Q: What does MACE-MPA-0 (machine-learned potential) give for stannite-type copper manganese tin sulfide?
A: The volume is 20.6 Å³/atom.

Q: What does DFT-PBEsol give for CoNi4Si10 (space group R-3m)?
A: The lattice constant a is 3.792 Å, the lattice constant c is 46.45 Å, the density is 4.948 g/cm³, the mean distance to the nearest neighbour is 2.303 Å, the shortest distance from Si to its first shell of neighbours is 2.264 Å and the longest distance from Si to its first shell of neighbours is 2.675 Å.

Experimentally, HfN (Fm-3m) has a volume of 11.53 Å³/atom (diffraction).
Q: What does vdW-DF-cx give for HfN (space group P-6m2)?
A: The volume is 11.7 Å³/atom.

Task: estimate the DFT-r2SCAN result for Sc<sub>2</sub>GaAlS<sub>6</sub> (space group Cm).
Answer: hole mass (harmonic mean over directions) 1.323 m_e

Q: What does DFT (LDA) give for ordered CdSe<sub>0.5</sub>Te<sub>0.5</sub> (space group R3m)?
A: The bulk modulus is 54 GPa.

Task: estimate the DFT-r2SCAN result for ordered Mg<sub>0.4</sub>Zn<sub>0.6</sub>O (space group Imm2) (under biaxial strain of +1% in the (001) plane, other dimensions fixed).
Answer: mean distance to the nearest neighbour 1.981 Å, shortest distance from Mg to its first shell of neighbours 1.975 Å and longest distance from Mg to its first shell of neighbours 1.984 Å

Task: estimate the DFT-PBEsol result for Li<sub>6</sub>CoMnN<sub>4</sub> (space group I222) ((001) plane strained biaxially by -0.75%) (remark: doubtful).
Answer: volume 8.5 Å³/atom

Task: estimate the DFT-PBEsol result for NaAsTe<sub>2</sub> (space group P4/mbm) (at 1.5 GPa).
Answer: volume 24.5 Å³/atom

Q: What does vdW-DF-cx give for HfCoNiSi<sub>2</sub> (space group I-4m2) ([110] axis strained uniaxially by +1%)?
A: The density of states within about 0.2 eV of the Fermi level is 0.765 states/eV per atom and the largest spin moment on one atom is 0.001 μB.

Task: estimate the DFT-PBEsol result for a freestanding sheet of SbGaSe<sub>2</sub>Te (in-plane strain: +1%, biaxial).
Answer: mean distance to the nearest neighbour 2.757 Å, height between the outermost atoms 6.498 Å, shortest distance from Sb to its first shell of neighbours 2.917 Å and longest distance from Sb to its first shell of neighbours 2.926 Å

Task: estimate the PBE+D3(BJ) result for ordered Cd<sub>0.5</sub>Zn<sub>0.5</sub>Te (space group P3m1).
Answer: shear modulus (Hill average) 15.60 GPa, Young's modulus (Hill average) 42.15 GPa, elastic constant C11 66.40 GPa, elastic constant C12 38.76 GPa and elastic constant C13 32.47 GPa

Q: What does DFT-PBEsol give for VNbO<sub>4</sub> (space group Cmmm) ((001) plane strained biaxially by +0.5%)?
A: The lattice constant a is 6.604 Å, the lattice constant b is 6.696 Å, the lattice constant c is 2.949 Å, the density is 5.293 g/cm³, the mean distance to the nearest neighbour is 1.983 Å and the shortest distance from Nb to its first shell of neighbours is 1.995 Å.

In the lab, unstrained Nb5Si3 (I4/mcm) shows a volume of 16.03 Å³/atom (diffraction).
Task: estimate the CHGNet 0.3.0 (machine-learned potential) result for pentaniobium trisilicide (space group I4/mcm) ((001) plane strained biaxially by +2%).
Answer: volume 16.5 Å³/atom

Q: What does PW91 give for CoNiGe2Si2 (space group R-3m) (+1.12% shear strain between [1-100] and [0001])?
A: The density of states within about 0.2 eV of the Fermi level is 0.253 states/eV per atom, the energy relative to the unstrained cell is 0.274 meV/atom and the shear stress is 0.532 GPa.

Task: estimate the DFT-r2SCAN result for MgH<sub>2</sub>TeO<sub>5</sub> (space group C2/c).
Answer: theoretical band gap 3.22 eV

Q: What does Stillinger-Weber (force field) give for Cd<sub>3</sub>Zn<sub>5</sub>S<sub>5</sub>Se<sub>3</sub> (space group Cm) ([010] axis strained uniaxially by -0.8%)?
A: The volume is 22.6 Å³/atom.